Calculated properties

1. graphite (C) (P6_3/mmc): rVV10 V/N 8.9 A^3/atom; vs measured: volume = 8.82 Å³/atom (diffraction)
2. ordered HfSnTe1.5S0.5Se2 (P1): r2SCAN V/N 35.5 A^3/atom
3. B2 FeAl: PBEsol V/N 11.6 A^3/atom; vs measured: volume = 12.32 Å³/atom (diffraction)
4. CsCl-type FeTi: PBE V/N 12.9 A^3/atom; vs measured: volume = 13.18 Å³/atom (diffraction)
5. wurtzite InAs (P6_3mc): PBEsol V/N 28.2 A^3/atom; vs measured: InAs (F-43m): volume = 27.79 Å³/atom (diffraction)
6. cubic GaP: PBEsol+D3 V/N 20.3 A^3/atom; vs measured: volume = 20.24 Å³/atom (diffraction)
7. AlBNSb (R3m): PBEsol V/N 14.4 A^3/atom
8. TiO2-II: Buckingham (force field) V/N 10.0 A^3/atom; vs measured: TiO2 (P42/mnm): volume = 10.41 Å³/atom (diffraction)
9. Mn4Cu intermetallic (R-3m): PBEsol V/N 10.6 A^3/atom
10. α-TiNI (Pmmn): PBE+D3(BJ) V/N 20.4 A^3/atom; vs measured: volume = 20.68 Å³/atom (diffraction)
11. Na3In (Fm-3m): LDA V/N 26.7 A^3/atom
12. MgGeO3 (C2/m): PBEsol V/N 10.2 A^3/atom; vs measured: MgGeO3 (C2/c): volume = 10.88 Å³/atom (293 K, diffraction)